First-principles data

## SnMgSSe in P-4m2
DFT (r2SCAN) results
calculated energy gap: 0.60 eV

## TiMnRhSn in F-43m
TM results
calculated energy gap: 0.16 eV

## VWS3Se in P3m1
rVV10 results
calculated energy gap: 0.00 eV

## Be2ZnSe2Te in I-4m2
HSEsol results
calculated energy gap: 2.87 eV

## W4Te5Se3 in Cm
hybrid DFT (HSE06) results
calculated energy gap: 1.32 eV

## scheelite zirconium orthogermanate
DFT (LDA) results
calculated energy gap: 3.79 eV

## KNaIn2Br4 in P2/m
EV93 results
calculated energy gap: 2.85 eV

## AgGa3As2Se2 in P-4m2
CAM-B3LYP results
calculated energy gap: 3.26 eV

## stannous selenide in I4/mmm, 2 GPa
DFT (LDA) results
calculated energy gap: 0.00 eV
experimental value: SnSe (orthorhombic distorted rocksalt) at ambient pressure: band gap 0.9 eV

## Sc2CoAl8 in P4/mmm
hybrid DFT (HSE06) results
calculated energy gap: 0.00 eV

## SrHf2Pt2 in I4/mmm
vdW-DF-C09 results
calculated energy gap: 0.00 eV

## Au3Ag2Sn in R32
r2SCAN+SOC results
calculated energy gap: 0.00 eV

## Na2MgCl4 in Cmmm
BEEF-vdW results
calculated energy gap: 5.31 eV

## Li2CdSnS4 in I-42m, (001) in-plane biaxial strain of +1.5%
RS-DDH results
calculated energy gap: 3.33 eV
experimental value: unstrained Li2CdSnS4 (Pmn21): band gap 3.26 eV (powder, diffuse reflectance)

## R-diniobium pentoxide in C2/m
B1WC results
calculated energy gap: 3.61 eV
experimental value: Nb2O5 (amorphous): band gap 3.4 eV

## ZrPt2S2Te4 in P3m1, (0001) in-plane biaxial strain of +1.5%
r2SCAN+rVV10+SOC results
calculated energy gap: 0.00 eV

## SrZnO2 in Cmcm
B1WC results
calculated energy gap: 3.49 eV
experimental value: SrZnO2 (Pnma): band gap 3.95 eV (nanostructure, optical absorption edge)

## CsKBaMnBr6 in P3m1
SCAN+rVV10 results
calculated energy gap: 3.09 eV

## MgZn2O3 in I-4m2, (001) biaxial strain, ε_∥ = +2%, ε_⊥ = 0
RS-DDH results
calculated energy gap: 3.61 eV
experimental value: MgZn2O3 (alloy, P63mc): band gap 3.99 eV (film, optical transmission)

## Rh2Ni2Mg3In in Fmmm
HSE03 results
calculated energy gap: 0.00 eV

## La2PdTe in R-3m
hybrid DFT (HSE06) results
calculated energy gap: 0.00 eV

## zinc-blende ZnS in F-43m
HSEsol results
calculated energy gap: 3.23 eV
experimental value: band gap 3.6 eV (β, 0 K)

## K2Ba2BiSb in P-4m2, (100) in-plane biaxial strain of -0.75%
hybrid DFT (HSE06) results
calculated energy gap: 1.46 eV

## Sn3Ge4C in P3m1, 1.5 GPa
r2SCAN+D3(BJ) results
calculated energy gap: 0.00 eV

## AlSiP in P3m1, -4.5% [0001] uniaxial strain
DD-PBE0 results
calculated energy gap: 1.15 eV

## LaCu4In in F-43m, -2% biaxial strain in the (001) plane
DFT (r2SCAN) results
calculated energy gap: 0.00 eV

## HfZr2 in P6/mmm
HISS results
calculated energy gap: 0.00 eV
experimental value: HfZr2 (phase not stated): band gap 0 eV (a metal, no gap)

## AgTlI2 in I4/mcm, 4 GPa
DD-r2SCANH results
calculated energy gap: 2.11 eV

## Ti2AuB2 in Cmmm
HISS+SOC results
calculated energy gap: 0.00 eV

## Zn2GaAl3O8 in R-3m, (0001) in-plane biaxial strain of +2.4%
TM results
calculated energy gap: 3.31 eV

## calcium gallium sulfide in Cccm
hybrid DFT (HSE06) results
calculated energy gap: 3.80 eV
experimental value: CaGa2S4 (orthorhombic, Fddd): band gap 4.2 eV

## rhodium aluminide in P42/mmc
optPBE-vdW results
calculated energy gap: 0.00 eV